Task: estimate the r²SCAN+rVV10+SOC result for a sheet of WS2 (remark: doubtful: it includes the strain energy of another functional's geometry).
Answer: heat of formation -0.90 eV atom⁻¹

Task: estimate the HSE03 result for Mg3O2S (P-3m1).
Answer: calculated bandgap energy 1.37 eV

Task: estimate the Tersoff (force field) result for SiGe (Pmma) (4 + 4 superlattice).
Answer: volume 21.3 Å³ per atom

Task: estimate the r²SCAN+rVV10 result for a 2D sheet of tungsten diselenide (2L, parallel orientation, Se eclipsing Se).
Answer: conduction band minimum below the vacuum level 3.69 eV

Task: estimate the GGA-PBEsol result for GaAlBiSb (P3m1) (superlattice with 1/1 periodicity).
Answer: volume 30.3 Å³ per atom

Task: estimate the LDA result for a 2D sheet of HfSeTe (bilayer, 180° twist, Te on top of Te).
Answer: density of states N(E) averaged over approximately EF ± 0.2 eV 0.241 states/eV per atom

Task: estimate the optB86b-vdW result for Ti2CoRuPt2Cu2 (Pmmm) (superlattice with 2/2 periodicity) (remark: doubtful).
Answer: density of states N(E) averaged over approximately EF ± 0.4 eV 0.486 states/eV per atom

Task: estimate the MACE-MPA-0 (machine-learned potential) result for GaSbSe3 (Cc).
Answer: Voigt–Reuss–Hill shear modulus 8.95 GPa, E_Hill 23.09 GPa, largest normal-mode wavenumber at the simulation cell's Brillouin-zone center 226.0 cm-1, isotropic Poisson ratio (VRH) 0.290, polycrystalline longitudinal sound velocity 2.527 km/s and transverse elastic wave velocity in the polycrystal 1.373 km/s

Q: What does PET-OMat-S (machine-learned potential) give for Pd2SiGe (P21/c) (2 + 2 superlattice)?
A: The bulk modulus is 130 GPa.

Q: What does LDA give for Rb2SnCdI6 (P4/m)?
A: The hole effective mass (harmonic mean over directions) is 0.322 m0.

Q: What does GFN1-xTB (tight binding) give for NbMoSSe3 (Pmm2)?
A: The density of states N(E) averaged over approximately EF ± 0.4 eV is 0.557 states/eV per atom.

Q: What does GGA-PBE give for Mn6ZnHgCN (P4/mmm) (superlattice with 2/2 periodicity) (remark: doubtful)?
A: The max. atomic spin moment ms is 3.013 μB.

Task: estimate the PBE+D3(BJ) result for a 2D sheet of InGaS2 (double layer, 180° relative rotation, S facing a hollow of the other layer).
Answer: calculated bandgap energy 1.42 eV

Q: What does GGA-PBE give for HfZrAlAsTe2 (Pmm2) (superlattice with 1/1 periodicity)?
A: The density of states N(E) averaged over approximately EF ± 0.4 eV is 0.218 states/eV per atom.

Q: What does LDA give for a 2D sheet of ZrTiBr2 (bilayer, 0° twist, Br atop Ti)?
A: The density of states N(E) averaged over approximately EF ± 0.2 eV is 0.606 states/eV per atom and the adhesion energy between the two layers is 0.171 J/m².

Task: estimate the GGA-PBE result for Sr2TiRuO6 (P4/mmm) (remark: doubtful).
Answer: density of states N(E) averaged over approximately EF ± 0.4 eV 0.351 states/eV per atom

Q: What does r²SCAN give for NbWS4 (P-6m2) (remark: doubtful)?
A: The density of states N(E) averaged over approximately EF ± 0.4 eV is 0.347 states/eV per atom.

Task: estimate the rev-vdW-DF2 result for a 2D sheet of germanium selenide (2L, parallel orientation, Ge eclipsing Ge) (remark: doubtful).
Answer: IP 5.91 eV

Q: What does r²SCAN+D3(BJ) give for a 2D sheet of titanium diselenide?
A: The density of states N(E) averaged over approximately EF ± 0.2 eV is 0.268 states/eV per atom.

Q: What does GGA-PBEsol give for Co2Pt3Ni3 (Pmmm)?
A: The heat of formation is -0.06 eV atom⁻¹.

Task: estimate the WC result for Si3GeSn2 (Cm).
Answer: density of states N(E) averaged over approximately EF ± 0.4 eV 0.131 states/eV per atom

Q: What does MACE-MPA-0 (machine-learned potential) give for FeCoPt2Pd2Ni2 (Pmmm) (superlattice with 2/2 periodicity)?
A: The volume is 13.6 Å³ per atom.

Task: estimate the GGA-PBE result for PdFeCoNi (Pmmm).
Answer: volume 12.3 Å³ per atom

Task: estimate the LDA result for a 2D sheet of ZrSSe (remark: doubtful).
Answer: IP 6.01 eV

Q: What does r²SCAN give for HfZrSO (P-6m2) (superlattice with 2/2 periodicity)?
A: The heat of formation is -2.06 eV atom⁻¹.

Q: What does PET-MAD-S 1.6 (machine-learned potential) give for In3AlP4 (Cm)?
A: The volume is 24.3 Å³ per atom.

Q: What does GGA-PBEsol give for SnGeSi2O8 (Pm) (superlattice with 2/2 periodicity)?
A: The heat of formation is -2.15 eV atom⁻¹.

Task: estimate the GGA-PBE result for LaYSc2O6 (P-6m2) (superlattice with 2/2 periodicity).
Answer: hole effective mass (harmonic mean over directions) 2.024 m0

Experiment gives AlAg (R-3m) a volume of 17.18 Å³/atom (diffraction).
Q: What does WC give for AlAg (Pmma) (1 + 1 superlattice)?
A: The volume is 16.3 Å³ per atom.

Task: estimate the PBE+D3(BJ) result for a 2D sheet of Zn2PBr (180°-twisted bilayer, Br-on-P stacking).
Answer: adhesion energy between the two layers 0.204 J/m²

Task: estimate the RPBE+D3 result for a sheet of Bi2Te3.
Answer: calculated bandgap energy 1.13 eV

When W (Im-3m) is measured, the density is 19.25 g/cm³ (near STP) and a = 3.16 Å (bcc, pyrolytic deposit).
Task: estimate the GGA-PBE result for body-centered cubic tungsten.
Answer: ρ 18.90 g cm⁻³, nearest-neighbor distance averaged over all atoms 2.758 angstrom, unit-cell parameter a 3.185 angstrom and mean interatomic distance between tungsten and its 8 nearest neighbouring atoms 2.758 angstrom